First-principles data

Within DFT-PBEsol, Na$_2$MgSiSe$_4$ in I$\bar{4}$2m is found to have a mean atomic volume of 22.6 Å3/atom.
Within DFT (LDA), TiNbAl$_6$ in P4/mmm is found to have a mean atomic volume of 15.3 Å3/atom.
In the lab, unstrained LuVO4 (I41/amd) shows a volume of 12.80 Å³/atom (298 K, diffraction). Within PET-MAD-S 1.6 (machine-learned potential), zircon-type LuVO$_4$ (+2% uniaxial deformation along [110]) is found to have a mean atomic volume of 12.8 Å3/atom.
Within DFT-PBEsol, Cd3SSeTe in No. 44 is found to have a mean atomic volume of 28.8 Å3/atom.
Within DFT-HSE06, Al4PSb3 in P3m1 is found to have a mean atomic volume of 27.0 Å3/atom.
Within r2SCAN+D3(BJ), HfMo$_2$O$_8$ in P$\bar{3}$m1 (-2.4% equibiaxial strain in (0001)) is found to have a mean atomic volume of 16.0 Å3/atom.
Within DFT-PBEsol, NaAgSe in Cmme is found to have a mean atomic volume of 26.5 Å3/atom.
tetradymite-type Hf$_2$PTe$_2$ was studied in rVV10, where its mean atomic volume equals 25.4 Å3/atom.